First-principles data

According to r2SCAN+D3(BJ), Al2YSc2N5 in R3m has a volume of 10.6 Å^3/atom.

At the SevenNet-l3i5 (machine-learned potential) level, ScK2CsP2O8 in P-3m1 shows a volume of 15.3 Å^3/atom. In experiments on it, the volume is 14.72 Å³/atom (293 K, diffraction).

At the r2SCAN+SOC level, Ag2Au2Mg4SrBa in Amm2 shows a volume of 24.9 Å^3/atom.

At the PET-MAD-S 1.6 (machine-learned potential) level, Cd2PbRb2Se4 in C2/m shows a volume of 31.7 Å^3/atom.

At the MACE-MPA-0 (machine-learned potential) level, InLaCa2O in P4/mmm shows a volume of 24.5 Å^3/atom.

At the PET-MAD-S 1.6 (machine-learned potential) level, HgMg6O7 in R-3m shows a volume of 10.0 Å^3/atom.

At the rVV10 level, cinnabar (HgS) in P3_221 (-1.6% isotropic strain within the (11-20) plane) shows a volume of 24.6 Å^3/atom. Experimentally, unstrained HgS (P3221) has a volume of 23.55 Å³/atom (diffraction).

According to HSE06, Sn2Ni2CaO7 in I4/mmm (remark: not the ground state) has a volume of 11.7 Å^3/atom.

At the AM05 level, CsRbLi2Hg2Te4 in Cmm2 shows a volume of 33.9 Å^3/atom.

At the HISS level, CuAlSnS4 in I-4 shows a volume of 21.9 Å^3/atom.

At the HSE12s level, MgAg2Cu in I4/mmm shows a volume of 16.6 Å^3/atom.

According to HSE06, Sn8PtIr3 in Pm-3m has a volume of 21.5 Å^3/atom.

According to PBEsol, CdPt5P in P4/mmm has a volume of 15.4 Å^3/atom.

According to HSE06, Ti3ZrC4 in Pm-3m has a volume of 10.8 Å^3/atom.

At the MACE-MPA-0+D3(BJ) (machine-learned potential) level, InSiTe3 in P-31m (-2.4% strain applied along the [1-100] axis) shows a volume of 30.4 Å^3/atom.

At the r2SCAN+rVV10 level, Pt3NiCo5 in P31m shows a volume of 12.4 Å^3/atom.